DFT results

| Formula | Space group | System | Functional | Remark | Result | measured |
|---|---|---|---|---|---|---|
| ZrTi4VN6 | P3m1 | - | optB88-vdW | - | calculated band gap 0.0 eV | - |
| orthorhombic In2SSe2 | Imm2 | - | DFT-HSE06 | - | calculated smallest direct gap 1.861 eV | - |
| cubic CaIr4Y | F-43m | - | DFT-HSE06 | - | bulk modulus B_0 201 GPa | - |
| trigonal Al3As4B3Sb2 | P3m1 | +1.5% biaxial strain in the (0001) plane | r2SCAN+SOC | - | strain energy per atom 4.904 meV atom⁻¹; direction-averaged in-plane stress σ_ip (positive for tension) 2.547 GPa | - |
| rhombohedral Br6KNaPbSn | R3 | - | DFT-PBEsol | - | m_h* (harmonic average over directions) 0.430 m₀; Voigt–Reuss–Hill shear modulus 4.97 GPa; Young's modulus (Voigt–Reuss–Hill average) 13.75 GPa; C11 26.07 GPa; C12 17.49 GPa; C13 16.83 GPa | - |
| monoclinic HfS5SeSn2 | Cm | -3% uniaxial strain along [001] | rVV10 | - | strain energy per atom 2.499 meV atom⁻¹; uniaxial stress σ (positive in tension) -1.198 GPa | - |
| orthorhombic C4N6 | Cmce | at 2 GPa | r2SCAN+D3(BJ) | - | length of lattice vector a 6.061 Å; b 8.448 Å; unit-cell parameter c 9.391 Å; mass density 1.825 g/cm³; mean NN distance 1.249 Å; d_min(C–first shell) 1.149 Å | C4N6 (Cmce): a = 6.675, b = 9.034, c = 9.428 Å (150 K, diffraction, on the paper's own axes) |
| trigonal PtS4Sn | P-3m1 | - | optB88-vdW | - | CBM effective mass 0.45 m₀ | - |
| rhombohedral strontium carbonate (SrCO3) | R3m | +0.75% uniaxial strain along [0001] | DFT-r2SCAN | - | lowest q = 0 optical phonon frequency ν_opt (minus sign if imaginary) 134.0 cm⁻¹ | - |
| orthorhombic ordered Cd0.5Hg0.25Zn0.25Se0.75S0.25 | Pmm2 | - | DFT-PBEsol | - | bulk modulus B_0 56 GPa | - |
| hexagonal IrLiTe2 | P63/mmc | - | MACE-MPA-0+D3(BJ) (machine-learned potential) | - | C11 106.2 GPa; C12 60.29 GPa; C13 48.56 GPa; C33 91.87 GPa; C44 -5.40 GPa | - |
| PtPbS2Se | C2/m | on the lattice of PtGeS2Se | r2SCAN+rVV10 | doubtful: a control may not isolate what it is meant to, or may not be quite as described | calculated smallest direct gap 0.284 eV | - |
| L10 MnPt | - | +2.25% biaxial strain in the (110) plane | WC | - | calculated band gap 0.0 eV | unstrained MnPt (P4/mmm): band gap = 0 eV (metallic, no gap) |
| NiIr3 | Pm-3m | - | DFT-HSE06 | doubtful | average volume per atom 13 A^3/atom | - |
| monoclinic BiBr2SbTe2 | Pm | - | vdW-DF3-opt2 | - | calculated band gap 0.9 eV | - |
| normal spinel magnesium aluminate | - | - | MACE-MPA-0 (machine-learned potential) | - | E_f -3.1 eV per atom | formation enthalpy = -2299.9 kJ/mol (298 K) |
| trigonal As2B3P2Sb | P3m1 | on the lattice of AlB3P2As2 | DFT-PBEsol | without LO-TO splitting | highest-frequency Γ mode without LO–TO splitting 802 cm⁻¹ | - |
| orthorhombic ordered In0.5Al0.5P0.5As0.5 | Pmm2 | - | DFT-PBEsol | - | average volume per atom 24 A^3/atom | - |
| Mo2IrNi | P4/mmm | - | DFT (LDA) | - | electronic DOS in a window of about ±0.2 eV centered on the Fermi energy 0.711 states/eV per atom; mean Fermi speed 4.261 10⁵ m/s | - |
| Nd2PtPdP2 | P-6m2 | on the lattice of La2PtPdP2 | PBEsol+SOC | - | calculated band gap 0.0 eV | - |
| monoclinic Pb5SrTe6 | C2/m | +3% biaxial strain in the (010) plane | DFT-r2SCAN | - | lowest q = 0 optical phonon frequency ν_opt (minus sign if imaginary) -41.34 cm⁻¹; average high-frequency dielectric constant 16.01; long-wavelength refractive index n_∞ averaged over polarisation directions 4.001 | - |
| trigonal ordered Cd0.5Hg0.5Se0.25Te0.75 | P3m1 | - | PET-OMat-S (machine-learned potential) | - | E_f -0.3 eV per atom | - |
| ZrAuCuSn | Pmmm | - | DFT-r2SCAN | - | E_f -0.3 eV per atom | - |
| MgAl8 | I4/mmm | - | DFT (LDA) | - | calculated band gap 0.0 eV | - |
| orthorhombic AsPdSb | Pmn21 | - | r2SCAN-L | - | electronic DOS in a window of about ±0.2 eV centered on the Fermi energy 0.408 states/eV per atom | - |
| cubic CuGaNiRh | F-43m | - | DFT-PBEsol | - | average volume per atom 12 A^3/atom | - |
| tetragonal Hf3Ni | P4/mmm | - | DFT-PBEsol | without LO-TO splitting | highest-frequency Γ mode without LO–TO splitting 156 cm⁻¹ | - |
| Ba2LaZrO6 | C2/m | -2.4% uniaxial strain along [010], other dimensions held | DFT-r2SCAN | - | electronic DOS in a window of about ±0.2 eV centered on the Fermi energy 0.963 states/eV per atom; strain energy per atom 5.015 meV atom⁻¹; uniaxial stress σ (positive in tension) -4.261 GPa | - |
| HfNb2Mo3 | Cmmm | - | DFT-HSE06 | without LO-TO splitting | highest-frequency Γ mode without LO–TO splitting 232 cm⁻¹ | - |
| cubic Bi2Pd | Pa-3 | - | SCAN+rVV10 | - | E_f -0.2 eV per atom | - |
| Hf2Ta2C3 | I4/mmm | - | DFT-PBEsol | - | C33 513.7 GPa; C44 140.0 GPa; ν_VRH 0.263; longitudinal sound velocity v_l (polycrystalline) 5.657 km/s; transverse acoustic velocity v_T in polycrystalline form 3.208 km/s; Debye characteristic temperature from elastic data 452.0 K | - |
| SrMgO4 | C2 | - | DD-r2SCANH | - | calculated band gap 6.8 eV | - |